First-principles data

Formula & Symmetry & System & Method & Remark & Result & expt. \\
\hline
tetragonal Mn₂GaAlSn₂ & P4mm & - & r²SCAN & - & net magnetization 1.08 μ_B/atom & - \\
altaite (lead monotelluride) & - & - & DFT-LDA & - & calculated VBM–CBM gap 0.67 eV & band gap = 0.32 eV (direct) \\
ideal β-cristobalite germanium oxide & - & - & r2SCANh & - & calculated VBM–CBM gap 4.20 eV & GeO2 (rutile, P42/mnm): optical gap = 5.35 eV (direct-allowed transition) \\
hexagonal Ti₃Co₃Si₂Ge & P6̄ & -1% biaxial strain in the (0001) plane & GGA-PBE & - & volume per atom 13.1 Å3/atom & - \\
HfSiC2 & P3m1 & - & LAK & - & volume per atom 13.3 Å3/atom & - \\
monoclinic rhodium monosilicide & P2₁/c & - & optB86b-vdW & - & calculated VBM–CBM gap 0.00 eV & - \\
MnFeNi6 & P4/mmm & +2.4% biaxial strain in the (110) plane, other dimensions held & PET-OMat-S (machine-learned potential) & - & energy relative to the unstrained structure 16.33 meV/atom; average in-plane stress (tensile positive) 9.264 GPa & - \\
Sc2BiFeO6 & Cm & - & GGA-PBE & doubtful: it includes the strain energy of another functional's geometry & E_form -2.28 eV atom⁻¹ & - \\
YRh2Si2 & I4/mmm & at 6 GPa & r²SCAN & - & mean density of states in a window of roughly ±0.2 eV centred on E_F 0.387 states/eV per atom & - \\
Cu2ScGaO4 & P-3m1 & - & GGA-PBE & - & elastic tensor component C33 395.4 GPa; elastic tensor component C44 24.08 GPa; isotropic Poisson ratio (VRH) 0.342; speed of sound (longitudinal, polycrystalline) 6.274 km/s; transverse wave speed c_T in a polycrystalline solid 3.072 km/s; Debye temperature from elastic constants 445.1 K & - \\
rhombohedral Li₂TaSbO₆ & R3 & - & vdW-DF-cx & - & B_0 133 GPa & - \\
spinel CdIn2O4 & Fd-3m & +2.4% biaxial strain in the (001) plane, other dimensions held & GGA-PBE & - & energy relative to the unstrained structure 12.63 meV/atom; average in-plane stress (tensile positive) 5.819 GPa & - \\
Mn2Sb2Te5 & P-3m1 & - & HSEsol & - & net magnetization 1.11 μ_B/atom & - \\
NaCu7O4 & C2/m & +1.5% shear strain between [010] and [001] & PBE+U & - & calculated direct band gap 0.954 eV & - \\
monoclinic Ga₂Al₂N₃As & Pm & - & PET-OMat-S (machine-learned potential) & - & volume per atom 13.7 Å3/atom & - \\
monoclinic InCu₇O₄ & P2/m & +2% uniaxial strain along [001], other dimensions held & MACE-MPA-0 (machine-learned potential) & - & energy relative to the unstrained structure 1.549 meV/atom; tension-positive uniaxial stress 1.702 GPa & - \\
VWO4 & Cmmm & at 5 GPa & LAK & - & calculated VBM–CBM gap 0.00 eV & - \\
monoclinic titanium trisulphide & P2₁/m & +1.5% biaxial strain in the (001) plane & GFN1-xTB (tight binding) & - & calculated VBM–CBM gap 0.62 eV & unstrained TiS3 (P21/m): band gap = 0.9 eV (77 K, photocurrent spectroscopy) \\
rhodochrosite (MnCO3) & R-3c & - & GGA-PBE & doubtful & hole effective mass m_h* harmonically averaged over directions 3.556 m_0 & - \\
trigonal NiTeSe & P3m1 & - & PW91 & - & mean density of states in a window of roughly ±0.2 eV centred on E_F 0.485 states/eV per atom; ⟨v_F⟩ 5.197 10⁵ m/s & - \\
TiAl3-type Pd₃Ta & - & - & GGA-PBE & - & mean density of states in a window of roughly ±0.2 eV centred on E_F 0.355 states/eV per atom; ⟨v_F⟩ 5.358 10⁵ m/s & - \\
hexagonal TaVCN & P6̄ & - & PET-OMat-S (machine-learned potential) & - & wavenumber of the lowest-lying optical phonon at the Brillouin zone centre (negative if imaginary) 135.9 1/cm & - \\
orthorhombic Cr₂ZrTiN₄ & Pmm2 & +1% uniaxial strain along [010] & GGA-PBEsol & - & maximum first-shell N–neighbour separation r_max 2.203 Å; ⟨ε_⊥⟩ -0.158 % & - \\
hexagonal LuPtSn & P6̄2m & +1% biaxial strain in the (0001) plane & r²SCAN & - & lattice parameter along the a axis 7.480 Å; unit cell dimension c 3.903 Å; crystallographic density D_x 12.87 g/cc; average nearest-neighbour interatomic distance 2.852 Å; shortest bond length from Lu to its first coordination sphere 3.001 Å; maximum first-shell Lu–neighbour separation r_max 3.289 Å & unstrained LuPtSn (Fe2P type, P-62m): a = 7.382, c = 3.902 Å \\
orthorhombic germanous oxide & Cmc2₁ & - & rev-vdW-DF2 & - & electron effective mass 0.38 m_0 & - \\
hexagonal TaVN₂ & P6̄ & at 4.5 GPa & r²SCAN & - & calculated VBM–CBM gap 0.00 eV & - \\
orthorhombic SrPbTi₂O₆ & Pmm2 & - & GGA-PBE & - & calculated direct band gap 2.859 eV & - \\
MgZnO2 & P3m1 & - & GGA-PBE & - & ε_s 7.9 & - \\
orthorhombic RuCoPtSi₆ & Imm2 & - & GGA-PBE & - & mean density of states in a window of roughly ±0.2 eV centred on E_F 0.234 states/eV per atom & - \\
tetragonal Hf₂TaTiO₈ & P4̄m2 & - & r²SCAN & - & net magnetization 0.05 μ_B/atom & - \\
orthorhombic AuCuNiSn & Pmn2₁ & - & MACE-MPA-0 (machine-learned potential) & without LO-TO splitting & ω_max(Γ) 179 1/cm & - \\
Pb2ZrTiO6 & P4mm & - & GGA-PBEsol & - & ε_s 129.9 & PbZr0.5Ti0.5O3 (tetragonal perovskite, mainly c-axis oriented, slight rhombohedral content, P4mm): static permittivity = 250 (film, along c, 300 K, LCR meter) \\